Relaxed structures from a DFT study of B on O's site in ZrSiO4 (I41/amd)

They can include metastable forms and reference structures, such as a clean host or a free molecule. Learned potentials proposed many of the starting structures, and made any amorphous part.

A periodic cell (BO167Si42Zr42, charge -2, atomic moments summing to 0.5 μB), relaxed in r2SCAN:
252
Lattice="-13.2452 0 5.988 -6.6226 -13.2452 0 3.3113 3.3113 14.9701" pbc="T T T"
O -4.52 -8.252 0.326
Si -3.313 -4.972 0.74
B -6.624 -12.905 1.228
O -6.626 -10.186 1.282
O -9.905 -12.8 1.826
O -3.302 -6.188 1.816
O -3.333 -3.759 1.817
Si -6.623 -4.949 2.241
Zr -3.272 -1.659 2.229
Si -6.628 -11.462 2.313
O -7.857 -8.203 2.702
O -5.39 -8.201 2.703
O -1.271 -1.82 2.707
O -5.39 -1.646 2.66
O -12.024 -11.585 3.312
O -7.844 -4.951 3.31
O -5.405 -4.958 3.315
O -7.856 -11.362 3.431
O -5.398 -11.361 3.429
Zr -9.937 -4.967 3.729
Zr -3.312 -4.958 3.737
Si -6.607 -1.649 3.73
Zr -9.91 -11.579 3.754
Si -6.624 -8.23 3.754
O -9.911 -2.88 4.14
O -9.963 -9.484 4.172
O -9.947 -7.048 4.172
O -3.3 -7.042 4.176
O -3.352 -2.884 4.178
O -3.297 -0.431 4.165
O -13.246 -9.507 4.804
O -13.245 -7.074 4.811
O -6.626 -7.013 4.831
O -6.612 -2.867 4.806
O -6.611 -0.432 4.805
O -0.002 -0.413 4.769
O -6.623 -9.422 4.862
Zr -13.25 -11.594 5.23
Zr -6.628 -11.547 5.245
Si -9.944 -8.268 5.242
Zr -13.246 -4.988 5.236
Zr -6.622 -4.949 5.24
Si -9.913 -1.666 5.221
Si -3.317 -1.653 5.231
O -17.737 -11.542 5.627
O -15.32 -11.603 5.68
O -11.164 -11.588 5.667
O -8.726 -11.593 5.698
O -11.147 -4.976 5.652
O -8.711 -4.962 5.66
O -4.533 -4.968 5.668
O -2.092 -4.957 5.666
O -15.333 -8.283 6.303
O -11.16 -8.278 6.317
O -8.726 -8.265 6.316
O -4.524 -8.263 6.318
O -11.117 -1.719 6.29
O -2.1 -1.654 6.306
O -8.69 -1.648 6.289
O -4.533 -1.644 6.311
Zr -13.244 -1.712 6.644
Si -16.56 -11.583 6.735
Si -9.953 -11.591 6.746
Zr -13.252 -8.297 6.733
Zr -6.624 -8.259 6.737
Si -9.932 -4.97 6.73
Si -3.312 -4.965 6.736
Zr -6.626 -1.649 6.735
O -13.247 -3.841 7.129
O -0.011 0.435 7.149
O -13.245 -10.376 7.162
O -6.636 -10.359 7.164
O -13.246 -6.249 7.179
O -6.624 -6.174 7.168
O -6.621 -3.738 7.163
O -6.62 0.432 7.164
O -16.552 -10.361 7.808
O -9.953 -10.37 7.817
O -9.938 -6.19 7.803
O -3.309 -6.185 7.809
O -9.911 -3.761 7.81
O -3.316 -3.746 7.808
O -9.963 0.446 7.814
O -3.336 0.436 7.818
Si -13.255 -11.593 8.234
Si -6.633 -11.592 8.219
Zr -16.567 -8.276 8.237
Zr -9.939 -8.277 8.234
Zr -3.31 -8.28 8.238
Si -13.246 -5.011 8.231
Si -6.621 -4.957 8.237
Zr -9.971 -1.659 8.217
Zr -3.314 -1.658 8.228
O -7.851 -1.653 8.65
O -1.226 -1.657 8.643
O -14.469 -8.286 8.66
O -12.025 -8.291 8.667
O -7.847 -8.271 8.654
O -5.407 -8.273 8.656
O -11.973 -1.82 8.695
O -5.406 -1.658 8.659
O -14.473 -11.586 9.304
O -12.033 -11.59 9.306
O -14.464 -4.986 9.31
O -12.027 -4.99 9.308
O -7.84 -4.965 9.307
O -5.4 -4.96 9.305
O -1.229 1.648 9.294
O 1.215 1.652 9.277
Zr -16.592 -11.577 9.739
Si -13.25 -8.276 9.731
Si -6.627 -8.278 9.726
Zr -9.935 -4.96 9.725
Zr -3.31 -4.979 9.735
Si -6.635 -1.657 9.722
Si -0.004 -1.661 9.711
Si -13.245 -1.643 9.678
Zr -3.317 1.656 9.73
O -3.31 -7.07 10.147
O -3.314 -0.437 10.15
O -16.535 -9.482 10.164
O -9.929 -9.497 10.157
O -9.929 -7.057 10.152
O -9.895 -2.886 10.165
O -3.313 -2.879 10.151
O -9.951 -0.432 10.15
O -13.248 -9.496 10.803
O -6.642 -9.507 10.782
O -13.248 -7.056 10.803
O -6.634 -7.056 10.794
O -6.627 -2.875 10.797
O -13.245 -2.85 10.814
O -6.629 -0.436 10.793
O -0.004 -0.443 10.782
Zr -13.253 -11.588 11.216
Si -16.55 -8.264 11.232
Si -9.926 -8.275 11.226
Si -3.31 -8.296 11.227
Zr -6.619 -4.971 11.227
Zr -13.248 -4.941 11.219
Si -9.931 -1.653 11.216
Si -3.312 -1.658 11.221
Zr 0.002 1.652 11.204
O -15.333 -11.591 11.65
O -11.155 -4.965 11.647
O -8.713 -4.976 11.648
O -4.528 -4.973 11.648
O -2.095 -4.974 11.646
O -4.535 1.656 11.644
O -2.098 1.654 11.64
O -17.775 -11.598 11.681
O -4.565 -8.303 12.243
O -15.331 -8.268 12.305
O -11.151 -8.273 12.292
O -8.71 -8.275 12.3
O -11.148 -1.655 12.292
O -2.091 -1.651 12.287
O -8.713 -1.645 12.294
O -4.535 -1.647 12.287
Zr -13.242 -8.27 12.719
Zr -6.6 -8.279 12.723
Si -9.934 -4.971 12.716
Si -3.311 -4.978 12.733
Zr -6.624 -1.655 12.714
Zr 0.002 -1.66 12.707
Zr -13.248 -1.645 12.687
Si -9.923 1.652 12.726
Si -3.314 1.657 12.716
O -13.234 -10.367 13.138
O -6.624 -10.381 13.128
O -13.244 -6.178 13.142
O -6.635 -6.176 13.14
O -13.247 -3.739 13.146
O -6.624 -3.743 13.142
O -6.614 0.438 13.135
O -0.021 0.428 13.119
O -16.543 -10.369 13.789
O -9.941 -10.367 13.784
O -9.937 -6.188 13.79
O -3.31 -6.162 13.823
O -9.932 -3.75 13.783
O -3.312 -3.717 13.762
O -9.916 0.431 13.796
O -3.314 0.437 13.784
Zr -9.926 -8.279 14.217
Si -13.246 -4.96 14.214
Si -6.627 -4.962 14.218
Zr -9.938 -1.662 14.212
Zr -3.309 -1.653 14.214
Si -0.017 1.643 14.2
Si -6.612 1.658 14.207
Zr -3.31 -8.361 14.285
O -14.458 -8.275 14.641
O -12.022 -8.272 14.634
O -5.442 -8.232 14.609
O -12.028 -1.66 14.63
O -7.841 -1.663 14.635
O -5.404 -1.653 14.634
O -1.221 -1.654 14.636
O -7.859 -8.291 14.662
O -14.466 -4.968 15.287
O -12.026 -4.964 15.285
O -7.851 -4.966 15.284
O -5.417 -4.942 15.296
O 1.186 1.591 15.27
O -7.833 1.656 15.268
O -5.394 1.653 15.281
O -1.24 1.665 15.268
Si -13.238 -8.277 15.712
Si -6.619 -8.273 15.718
Zr -9.934 -4.972 15.711
Zr -3.312 -4.947 15.705
Si -6.622 -1.659 15.707
Zr -9.931 1.647 15.691
Zr -3.302 1.663 15.715
O -16.555 -9.507 16.121
O -9.942 -9.494 16.14
O -9.941 -7.058 16.142
O -9.934 -2.89 16.121
O -3.312 -2.845 16.13
O -9.934 -0.459 16.127
O -3.31 -0.417 16.14
O -13.223 -9.505 16.77
O -13.23 -7.055 16.779
O -6.631 -7.049 16.789
O -13.257 -2.881 16.772
O -6.621 -2.875 16.782
O -6.62 -0.437 16.772
Si -9.936 -8.276 17.216
Zr -13.249 -4.971 17.212
Zr -6.613 -4.967 17.217
Si -9.935 -1.677 17.202
Zr -6.618 1.656 17.195
O -11.154 -4.969 17.633
O -8.715 -4.966 17.631
O -11.158 1.608 17.572
O -8.706 1.608 17.572
O -4.521 1.659 17.633
O -15.301 -8.303 18.23
O -11.157 -8.279 18.286
O -11.164 -1.704 18.259
O -8.707 -1.701 18.262
Si -9.932 1.596 18.641
Zr -13.265 -8.278 18.712
Si -9.933 -4.975 18.704
O -13.233 -6.179 19.126
O -13.25 -3.748 19.127
O -6.619 2.866 19.118
O -9.933 0.336 19.651
O -9.931 2.826 19.652
Si -13.245 -4.965 20.206
O -12.033 -1.672 20.618

A periodic cell (BO167Si42Zr42, atomic moments summing to 0.5 μB), relaxed in r2SCAN:
252
Lattice="-13.2452 0 5.988 -6.6226 -13.2452 0 3.3113 3.3113 14.9701" pbc="T T T"
O -4.531 -8.295 0.329
Si -3.312 -4.976 0.743
O -6.635 -10.449 1.165
O -9.903 -12.815 1.84
O -3.308 -6.194 1.817
O -3.329 -3.757 1.815
Si -6.625 -4.984 2.24
Zr -3.34 -1.664 2.24
Si -6.543 -11.532 2.389
O -7.839 -8.291 2.677
O -5.405 -8.299 2.689
O -1.304 -1.771 2.682
O -5.418 -1.658 2.668
O -12.012 -11.592 3.317
O -7.845 -4.97 3.313
O -5.407 -4.968 3.315
O -7.83 -11.428 3.409
O -5.371 -11.263 3.504
Zr -9.932 -4.977 3.733
Zr -3.32 -4.961 3.739
Si -6.632 -1.655 3.742
Zr -9.907 -11.583 3.761
Si -6.628 -8.257 3.761
O -9.916 -2.888 4.145
O -9.95 -9.492 4.177
O -9.928 -7.06 4.168
O -3.314 -7.044 4.175
O -3.36 -2.882 4.173
O -3.307 -0.435 4.174
O -13.246 -9.514 4.81
O -13.249 -7.084 4.807
O -6.623 -7.02 4.812
O -6.628 -2.87 4.817
O -6.622 -0.437 4.814
O -0.081 -0.364 4.818
O -6.661 -9.421 4.896
Zr -13.237 -11.596 5.236
Si -9.938 -8.273 5.249
Zr -13.241 -5.024 5.222
Zr -6.623 -4.952 5.242
Si -9.931 -1.683 5.233
Si -3.32 -1.658 5.238
Zr -6.626 -11.51 5.302
O -17.741 -11.573 5.643
O -15.32 -11.594 5.67
O -11.16 -11.593 5.675
O -8.725 -11.576 5.7
O -11.153 -4.985 5.654
O -8.715 -4.953 5.67
O -4.532 -4.967 5.669
O -2.088 -4.942 5.66
O -15.338 -8.287 6.312
O -11.16 -8.276 6.318
O -8.726 -8.258 6.332
O -4.525 -8.268 6.324
O -11.133 -1.768 6.311
O -2.088 -1.68 6.297
O -8.708 -1.645 6.312
O -4.53 -1.645 6.321
Zr -13.324 -1.812 6.575
Si -16.544 -11.58 6.74
Zr -13.249 -8.305 6.739
Si -9.94 -4.964 6.735
Si -3.308 -4.96 6.736
Zr -6.614 -1.649 6.736
Si -9.949 -11.588 6.756
Zr -6.627 -8.244 6.755
O -13.243 -10.379 7.167
O -6.632 -10.347 7.199
O -13.256 -6.234 7.16
O -6.624 -6.167 7.168
O -13.183 -3.819 7.161
O -6.622 -3.73 7.171
O -6.625 0.43 7.172
O -0.012 0.445 7.182
B -12.777 0.039 7.639
O -16.547 -10.364 7.816
O -9.95 -10.369 7.829
O -9.936 -6.179 7.815
O -3.304 -6.18 7.811
O -9.95 -3.745 7.815
O -3.317 -3.743 7.811
O -9.928 0.446 7.813
O -3.321 0.434 7.823
Si -13.248 -11.594 8.241
Zr -16.555 -8.279 8.243
Zr -9.937 -8.275 8.243
Zr -3.305 -8.274 8.242
Si -13.239 -5.023 8.236
Si -6.62 -4.95 8.241
Zr -3.314 -1.659 8.238
Zr -9.913 -1.639 8.204
Si -6.631 -11.583 8.251
O -12.189 -1.156 8.508
O -1.223 -1.658 8.649
O -14.464 -8.281 8.663
O -12.024 -8.282 8.668
O -7.843 -8.262 8.669
O -5.399 -8.262 8.668
O -7.858 -1.651 8.663
O -5.412 -1.656 8.662
O -14.463 -11.584 9.316
O -12.028 -11.591 9.313
O -14.461 -4.972 9.303
O -12.022 -5.013 9.308
O -7.843 -4.953 9.309
O -5.402 -4.964 9.314
O -1.228 1.658 9.32
O 1.219 1.656 9.305
Si -13.245 -8.272 9.737
Si -6.62 -8.272 9.738
Zr -9.932 -4.968 9.729
Zr -3.308 -4.972 9.733
Si -6.63 -1.657 9.734
Si -0.005 -1.661 9.723
Si -13.339 -1.542 9.7
Zr -3.32 1.655 9.743
Zr -16.556 -11.557 9.768
O -10.029 -2.839 10.11
O -9.965 -0.419 10.142
O -16.511 -9.476 10.175
O -9.929 -9.497 10.166
O -9.926 -7.056 10.162
O -3.3 -7.064 10.161
O -3.315 -2.882 10.154
O -3.317 -0.443 10.161
O -13.13 -2.807 10.705
O -13.243 -9.488 10.814
O -6.623 -9.497 10.803
O -6.622 -7.056 10.813
O -13.246 -7.046 10.806
O -6.63 -2.878 10.803
O -6.63 -0.437 10.803
O -0.005 -0.443 10.796
Zr -13.243 -11.584 11.228
Si -16.548 -8.257 11.242
Si -9.925 -8.276 11.235
Si -3.305 -8.288 11.232
Zr -6.615 -4.971 11.234
Zr -13.24 -4.942 11.207
Si -3.318 -1.666 11.23
Si -9.961 -1.639 11.213
Zr -0.015 1.652 11.219
O -11.151 -4.958 11.644
O -8.716 -4.95 11.643
O 2.076 1.646 11.613
O -17.769 -11.608 11.714
O -15.329 -11.588 11.661
O -4.526 -4.988 11.659
O -2.09 -4.986 11.653
O -2.104 1.648 11.654
O -4.538 1.651 11.654
O -15.33 -8.256 12.316
O -11.145 -8.272 12.305
O -8.705 -8.278 12.308
O -4.525 -8.293 12.301
O -8.728 -1.671 12.27
O -4.539 -1.673 12.299
O -2.099 -1.673 12.301
O -11.163 -1.618 12.303
Zr -13.237 -8.264 12.729
Zr -6.605 -8.287 12.731
Si -9.933 -4.966 12.719
Si -3.306 -5.003 12.734
Zr -6.63 -1.661 12.719
Zr -0.005 -1.668 12.716
Zr -13.247 -1.626 12.71
Si -3.321 1.646 12.729
Si -9.913 1.651 12.748
O -13.241 -10.367 13.15
O -6.648 -10.381 13.132
O -13.241 -6.166 13.136
O -6.62 -3.757 13.147
O -13.244 -3.726 13.116
O -6.627 0.433 13.146
O -0.032 0.424 13.132
O -6.618 -6.197 13.157
O -16.538 -10.369 13.81
O -9.945 -10.376 13.796
O -9.926 -6.187 13.79
O -3.3 -6.226 13.804
O -3.31 -3.779 13.804
O -9.937 -3.746 13.787
O -9.899 0.43 13.816
O -3.324 0.422 13.795
Zr -3.268 -8.352 14.236
Zr -9.918 -8.284 14.224
Si -6.618 -4.974 14.225
Si -13.244 -4.945 14.204
Zr -9.938 -1.662 14.217
Zr -3.315 -1.68 14.222
Si -0.051 1.645 14.2
Si -6.624 1.654 14.216
O -14.455 -8.275 14.648
O -12.015 -8.273 14.644
O -12.03 -1.659 14.64
O -7.845 -1.669 14.633
O -5.408 -1.668 14.639
O -1.218 -1.67 14.639
O -7.814 -8.29 14.653
O -5.365 -8.336 14.664
O -14.463 -4.951 15.28
O -12.025 -4.953 15.277
O -7.841 -4.969 15.292
O -5.399 -4.981 15.297
O -5.407 1.648 15.291
O 1.164 1.627 15.266
O -7.839 1.655 15.289
O -1.258 1.655 15.282
Si -13.234 -8.281 15.718
Si -6.591 -8.293 15.729
Zr -9.933 -4.975 15.708
Zr -3.31 -5.014 15.722
Si -6.628 -1.668 15.711
Zr -3.328 1.645 15.718
Zr -9.933 1.651 15.708
O -16.552 -9.502 16.142
O -9.926 -9.503 16.14
O -9.923 -7.065 16.138
O -9.934 -2.887 16.126
O -3.31 -2.899 16.144
O -3.317 -0.453 16.136
O -9.936 -0.45 16.146
O -13.233 -9.502 16.788
O -13.238 -7.061 16.789
O -6.608 -7.063 16.79
O -13.255 -2.881 16.784
O -6.62 -2.887 16.784
O -6.634 -0.446 16.779
Si -9.918 -8.284 17.214
Zr -13.245 -4.973 17.209
Zr -6.62 -4.979 17.218
Si -9.937 -1.677 17.208
Zr -6.624 1.649 17.206
O -11.153 -4.982 17.629
O -8.714 -4.977 17.633
O -8.715 1.652 17.61
O -4.539 1.655 17.64
O -15.327 -8.304 18.29
O -11.143 -8.287 18.284
O -11.161 -1.701 18.275
O -8.715 -1.696 18.277
Zr -13.231 -8.285 18.712
Si -9.935 -4.99 18.702
Si -9.948 1.631 18.656
O -13.237 -6.193 19.132
O -13.248 -3.757 19.136
O -6.637 2.861 19.142
O -9.952 0.368 19.673
O -9.965 2.839 19.738
Si -13.247 -4.978 20.21
O -12.02 -1.655 20.632

A periodic cell (BO167Si42Zr42, charge +2, atomic moments summing to 0.6 μB), relaxed in r2SCAN:
252
Lattice="-13.2452 0 5.988 -6.6226 -13.2452 0 3.3113 3.3113 14.9701" pbc="T T T"
O -4.537 -8.302 0.323
Si -3.309 -5.012 0.74
O -6.631 -10.534 1.128
O -9.296 -12.882 1.687
O -3.313 -6.215 1.823
O -3.313 -3.79 1.832
B -1.225 0.031 1.866
Si -6.622 -4.976 2.246
Zr -3.413 -1.782 2.235
Si -6.761 -11.582 2.361
O -1.2 -1.252 2.627
O -7.838 -8.327 2.684
O -5.413 -8.308 2.66
O -5.414 -1.645 2.668
O -11.97 -11.646 3.295
O -7.842 -4.96 3.316
O -5.396 -4.965 3.313
O -7.873 -11.253 3.519
Zr -9.932 -4.958 3.74
Si -6.644 -1.65 3.746
Si -6.614 -8.272 3.758
Zr -3.317 -5.011 3.76
Zr -9.94 -11.504 3.88
O -3.264 -2.849 4.135
O -3.323 -0.411 4.105
O -9.983 -9.458 4.201
O -3.318 -7.076 4.167
O -9.926 -7.039 4.169
O -9.926 -2.869 4.158
O -13.227 -9.519 4.811
O -13.249 -7.082 4.812
O -6.626 -7.033 4.804
O -6.617 -2.871 4.807
O -6.629 -0.429 4.811
O 0.024 -0.368 4.836
O -6.551 -9.449 4.878
Zr -13.247 -5.017 5.217
Zr -6.628 -4.958 5.237
Si -9.9 -1.648 5.223
Si -3.302 -1.616 5.215
Zr -13.264 -11.595 5.257
Zr -6.615 -11.522 5.319
Si -9.939 -8.232 5.267
O -17.808 -11.662 5.673
O -15.356 -11.587 5.659
O -11.166 -11.565 5.702
O -8.737 -11.588 5.747
O -11.167 -4.96 5.67
O -8.721 -4.954 5.665
O -4.526 -4.951 5.652
O -2.093 -4.956 5.651
O -15.34 -8.298 6.312
O -8.71 -8.266 6.324
O -4.519 -8.265 6.325
O -11.156 -8.246 6.335
O -8.695 -1.654 6.31
O -11.129 -1.638 6.287
O -4.524 -1.634 6.283
O -2.087 -1.6 6.291
Zr -13.183 -1.793 6.634
Si -16.576 -11.606 6.734
Zr -13.245 -8.296 6.746
Si -9.941 -4.96 6.738
Si -3.309 -4.952 6.73
Zr -6.607 -1.655 6.738
Si -9.963 -11.577 6.802
Zr -6.612 -8.247 6.755
O -13.259 -10.377 7.167
O -6.622 -10.352 7.201
O -13.246 -6.206 7.153
O -6.619 -6.17 7.159
O -13.289 -3.772 7.182
O -6.617 -3.736 7.158
O -6.63 0.437 7.165
O -0.003 0.452 7.192
O -16.586 -10.386 7.804
O -9.932 -6.173 7.819
O -3.304 -6.171 7.798
O -9.95 -3.735 7.805
O -3.306 -3.727 7.795
O -9.938 0.423 7.807
O -9.958 -10.352 7.854
O -3.347 0.442 7.851
Si -13.26 -11.593 8.246
Zr -16.552 -8.303 8.233
Zr -3.295 -8.27 8.214
Si -13.253 -5.007 8.241
Si -6.619 -4.953 8.235
Zr -9.896 -1.658 8.233
Zr -3.31 -1.645 8.239
Si -6.631 -11.579 8.268
Zr -9.931 -8.262 8.26
O -12.045 -1.6 8.595
O -14.466 -8.287 8.664
O -12.025 -8.276 8.668
O -7.836 -8.27 8.668
O -5.392 -8.268 8.666
O -7.832 -1.656 8.663
O -5.397 -1.655 8.655
O -1.219 -1.652 8.653
O -18.692 -11.641 9.298
O -14.485 -11.593 9.309
O -12.042 -11.585 9.32
O -14.477 -4.996 9.303
O -12.032 -4.972 9.306
O -7.84 -4.954 9.305
O -5.399 -4.96 9.305
O -1.231 1.662 9.331
O 1.216 1.661 9.331
Zr -16.576 -11.598 9.728
Si -13.245 -8.278 9.738
Si -6.613 -8.276 9.735
Zr -9.928 -4.964 9.734
Zr -3.306 -4.951 9.714
Si -6.612 -1.655 9.737
Si 0.001 -1.654 9.729
Si -13.18 -1.549 9.738
Zr -9.948 -11.58 9.765
O -3.285 -7.042 10.123
O -9.949 -2.87 10.144
O -16.568 -9.509 10.155
O -9.916 -9.487 10.183
O -9.916 -7.051 10.175
O -3.312 -2.867 10.151
O -9.949 -0.441 10.15
O -3.307 -0.431 10.17
O -13.319 -2.827 10.703
O -13.24 -9.493 10.813
O -6.618 -9.496 10.815
O -13.243 -7.05 10.805
O -6.619 -7.059 10.81
O -6.617 -2.875 10.809
O -6.617 -0.436 10.807
O 0.002 -0.438 10.804
Zr -13.256 -11.588 11.231
Si -16.554 -8.293 11.232
Si -3.286 -8.267 11.174
Zr -13.244 -4.961 11.215
Zr -6.621 -4.965 11.229
Si -9.939 -1.658 11.228
Si -3.313 -1.655 11.233
Zr -0.003 1.648 11.239
Si -9.915 -8.269 11.252
O -15.343 -11.599 11.648
O -4.527 -4.964 11.65
O -2.085 -4.949 11.64
O -17.776 -11.582 11.653
O -11.153 -4.954 11.651
O -8.712 -4.96 11.65
O -4.533 1.658 11.664
O -2.089 1.672 11.673
O 2.094 1.679 11.665
O -4.504 -8.268 12.248
O -15.327 -8.285 12.294
O -11.136 -8.269 12.318
O -8.697 -8.277 12.339
O -11.172 -1.664 12.286
O -8.722 -1.66 12.3
O -4.531 -1.66 12.308
O -2.094 -1.667 12.308
Zr -13.23 -8.271 12.723
Zr -6.608 -8.289 12.703
Si -9.93 -4.967 12.725
Si -3.303 -4.936 12.71
Zr -6.624 -1.658 12.726
Zr -0.007 -1.674 12.717
Zr -13.252 -1.631 12.736
Si -9.932 1.653 12.725
Si -3.314 1.659 12.734
O -13.25 -10.368 13.15
O -13.241 -6.17 13.135
O -13.248 -3.729 13.115
O -6.632 0.433 13.147
O -0.039 0.418 13.143
O -6.563 -10.383 13.182
O -6.637 -6.205 13.155
O -6.611 -3.758 13.158
O -16.558 -10.372 13.794
O -9.936 -10.371 13.813
O -9.914 -6.188 13.801
O -3.284 -6.165 13.78
O -9.927 -3.749 13.799
O -3.313 -3.748 13.813
O -9.944 0.434 13.798
O -3.306 0.439 13.808
Zr -3.277 -8.209 14.096
Zr -9.916 -8.28 14.243
Si -6.616 -4.982 14.224
Si -13.24 -4.947 14.203
Zr -9.933 -1.658 14.222
Zr -3.316 -1.66 14.224
Si 0.012 1.62 14.226
Si -6.635 1.654 14.214
O -14.444 -8.268 14.635
O -12.001 -8.274 14.644
O -5.331 -8.188 14.566
O -12.027 -1.655 14.643
O -7.844 -1.664 14.645
O -5.402 -1.655 14.649
O -7.773 -8.399 14.73
O -1.22 -1.672 14.651
O -12.02 -4.951 15.278
O -7.826 -4.987 15.31
O -5.395 -5.016 15.304
O -14.457 -4.944 15.279
O 1.221 1.476 15.305
O -5.414 1.649 15.289
O -7.847 1.652 15.295
O -1.204 1.689 15.322
Si -13.226 -8.273 15.708
Si -6.487 -8.252 15.686
Zr -9.932 -4.966 15.714
Zr -3.305 -4.981 15.732
Si -6.624 -1.662 15.717
Zr -9.936 1.656 15.712
Zr -3.35 1.65 15.704
O -16.533 -9.495 16.114
O -9.897 -7.068 16.144
O -9.934 -2.877 16.139
O -3.298 -0.442 16.144
O -9.929 -9.51 16.151
O -3.318 -2.896 16.153
O -9.932 -0.432 16.151
O -13.225 -9.493 16.783
O -13.223 -7.056 16.783
O -6.605 -7.137 16.839
O -13.244 -2.875 16.789
O -6.612 -2.887 16.787
O -6.633 -0.442 16.791
Si -9.901 -8.286 17.217
Zr -13.24 -4.966 17.202
Zr -6.626 -4.958 17.222
Si -9.933 -1.659 17.213
Zr -6.627 1.655 17.205
O -11.15 -4.985 17.634
O -8.709 -4.975 17.639
O -8.708 1.703 17.645
O -4.533 1.652 17.629
O -15.317 -8.261 18.25
O -11.119 -8.269 18.294
O -11.152 -1.666 18.29
O -8.714 -1.676 18.287
Zr -13.212 -8.282 18.69
Si -9.931 -4.989 18.707
Si -9.927 1.685 18.708
O -13.257 -6.206 19.137
O -13.244 -3.763 19.136
O -6.591 2.881 19.123
O -9.901 0.425 19.746
O -9.933 2.886 19.835
Si -13.247 -4.984 20.207
O -12.022 -1.675 20.632
